hexagonal InPt2 (P63/mmc) by WC → average DOS within approximately ±0.2 eV of the Fermi level 0.313 states/eV per atom
cubic AuTi3 (Pm-3m), at the lattice parameters of Ti3Cu by r2SCAN meta-GGA → average DOS within approximately ±0.2 eV of the Fermi level 1.361 states/eV per atom, ⟨v_F⟩ 2.141 10⁵ m/s
SrMg2P2 (I4/mmm), on the lattice of BaMg2P2 by HSE06 hybrid DFT → calculated smallest valence-to-conduction band gap at the same k-point 2.022 eV, hole conductivity effective mass (directional harmonic mean) 0.498 m_e
orthorhombic BiSr2CsO5 (Immm), at the lattice parameters of RbSr2BiO5 by WC → calculated smallest valence-to-conduction band gap at the same k-point 1.507 eV
hexagonal GaInHf4N2 (P-6m2) by DFT (PBEsol) → cell volume per atom 15.7 Å^3/atom
tetragonal CuPt4Ir3 (P4/mmm) by HSE03 → cell volume per atom 14.4 Å^3/atom
β-V2Mn2O7, -2.4% isotropic strain within the (001) plane by HSE06 hybrid DFT → calculated band gap E_g 2.41 eV [experiment: unstrained V2Mn2O7 (beta, monoclinic thortveitite-like, C2/m): band gap 1.75 eV (powder, UV-vis diffuse reflectance)]
tetragonal CuAlCo5 (I4mm), +0.8% isotropic strain within the (001) plane by r2SCAN meta-GGA → magnetic moment 1.16 μB/atom